Simulation summary

r2SCAN meta-GGA run on trigonal mercury selenide (HgSe) (P3221, No. 154), -1.5% uniaxial strain parallel to [1-100] finished: atomic volume = 27.6 A^3/atom [experiment: unstrained HgSe (F-43m): volume = 27.98 Å³/atom (diffraction)]
HSE06 hybrid DFT run on TlCuHfSe3 (Cmcm) finished: computed bandgap energy = 1.14 eV
LAK run on tetragonal Mo3Ta2Ti (P4/mmm, No. 123) finished: computed bandgap energy = 0.00 eV
WC run on TaNbBi2O10 (Amm2) finished: computed bandgap energy = 0.87 eV
HSE06 hybrid DFT run on ScPtNiSn (F-43m) finished: electronic density of states near the Fermi level (within about 0.2 eV) = 0.394 states/eV per atom, Fermi velocity averaged over the Fermi surface = 6.366 10⁵ m/s, Hill shear modulus = 35.08 GPa, Hill-averaged Young's modulus = 97.65 GPa, C11 = 170.8 GPa, C12 = 140.0 GPa
PBEsol+DMFT run on Cr6PdPtN2 (Fm-3m), +2.25% shear strain between [001] and [110] finished: maximum long-time d-shell magnetic moment in the paramagnetic phase = 1.037 μ_B, largest instantaneous d-electron local moment = 2.312 μ_B, quasiparticle mass enhancement factor m*/mb = 2.117
LMBJ run on monoclinic Ra4S3Se3Sr2 (C2, No. 5) (remark: doubtful) finished: conduction-band effective mass = 0.50 mₑ
HSE06 hybrid DFT run on tetragonal Pt2SrZr (P4/mmm, No. 123) finished: lowest optical phonon frequency at Γ (imaginary shown as negative) = 69.40 cm-1
DFT (PBEsol) run on zircon-type lutetium phosphate (I41/amd, No. 141), -3% uniaxial strain parallel to [001] finished: lowest optical phonon frequency at Γ (imaginary shown as negative) = 106.3 cm-1, mean phonon thermal conductivity κph at a temperature of 300 K = 15.64 W m-1 K-1, lattice thermal conductivity perpendicular to the c axis at room temperature = 13.50 W m-1 K-1, lattice thermal conductivity κL along c at room temperature = 19.93 W m-1 K-1, average lattice thermal conductivity of the isotopically pure crystal at room temperature = 15.66 W m-1 K-1 [experiment: unstrained LuPO4 (I41/amd): thermal conductivity = 11.97 W/(m K) (polycrystal, 98% dense, 293 K, from thermal diffusivity and specific heat)]
MACE-MPA-0 (machine-learned potential) run on trigonal H6Rb2Sn (P-3m1, No. 164) finished: enthalpy of formation = -0.04 eV per atom
r2SCAN meta-GGA run on cubic Ba2MgO6Te (Fm-3m, No. 225) finished: bulk modulus = 128 GPa
DFT (PBEsol) run on tetragonal HfN4Nb2Ta (P4mm, No. 99) finished: atomic volume = 10.7 A^3/atom
r2SCAN meta-GGA run on RbCsMgBrCl3 (I4mm) finished: highest Gamma-point phonon wavenumber of the calculated cell = 250.8 cm-1, formation energy referenced to the I4mm phases of RbCsMgCl4 and RbCsMgBr4 = -9.991 meV per atom
DFT (PBEsol) run on orthorhombic Al2In4N3P3 (C222, No. 21) finished: bulk modulus = 101 GPa
rVV10+SOC run on monoclinic BrClCu (P21/m, No. 11), fixed AgBrCl cell finished: computed bandgap energy = 0.00 eV
PBE0+SOC run on rhombohedral BaMgO8S2 (R-3, No. 148) finished: computed direct band gap = 8.961 eV
GAM run on tetragonal HfSe8Sn2Zr (I-4m2, No. 119) finished: atomic volume = 28.9 A^3/atom
rMS-RPBEl run on TaPd (Pmma) finished: enthalpy of formation = -0.29 eV per atom
GFN1-xTB (tight binding) run on orthorhombic Al2AsP (Pmc21, No. 26), pressurized to 4 GPa finished: atomic volume = 20.4 A^3/atom
CAM-B3LYP run on Ag2CO3 (P21/m), at 2.5 GPa (remark: without LO-TO splitting) finished: ω_max(Γ) = 1585 cm-1
BEEF-vdW run on tetragonal CoFe2Ge (P4/mmm, No. 123), -0.5% isotropic strain within the (100) plane finished: computed bandgap energy = 0.00 eV
LDA+SOC run on Ca3FeCu2O6 (C2/m) finished: computed bandgap energy = 0.00 eV
RS-DDH run on rhombohedral Al2Ga2P3Sb (R3m, No. 160), shear strain of +4.5% between the [0001] and [1-100] directions finished: computed direct band gap = 0.744 eV
DFT (PBEsol) run on tetragonal CuInPd2 (P4/mmm, No. 123) (remark: without LO-TO splitting) finished: ω_max(Γ) = 212 cm-1
r2SCAN meta-GGA run on Sr2Zn2O2SeTe (P3m1), on the lattice of Ba2Zn2O2SeTe finished: mean nearest-neighbour (NN) spacing = 2.249 angstrom, average of the 3 shortest interatomic distances from the Sr site = 2.525 angstrom
mTASK run on trigonal AsAuHLa (P3m1, No. 156) finished: computed bandgap energy = 0.89 eV
DFT-LDA run on trigonal Al3Ga5Se7Te (P3m1, No. 156) (remark: doubtful: it includes the strain energy of another functional's geometry) finished: enthalpy of formation = -0.58 eV per atom
GW (G0W0 from PBEsol) run on InBN2 (P-4m2), at 1.5 GPa finished: computed bandgap energy = 1.60 eV
r2SCAN meta-GGA run on Mg2Cd2ZnSe5 (Imm2) (remark: without LO-TO splitting) finished: ω_max(Γ) = 329 cm-1
DFT (PBEsol) run on ceria (CeO2) (Fm-3m) finished: atomic volume = 13.2 A^3/atom [experiment: volume = 13.18 Å³/atom (298 K, diffraction)]
DFT (PBEsol) run on beta-WB (Cmcm) finished: electronic density of states near the Fermi level (within about 0.2 eV) = 0.400 states/eV per atom, Fermi velocity averaged over the Fermi surface = 6.576 10⁵ m/s
DFT-LDA run on Au3Cd2 (I4/mmm) finished: electronic density of states near the Fermi level (within about 0.2 eV) = 0.270 states/eV per atom